Calculations on NaNCS (space group R3m) with PET-OMAD-S (machine-learned potential) yield a volume of 19.7 Å³ per atom. Experimentally, NaNCS (Pnma) has a volume of 19.36 Å³/atom (diffraction).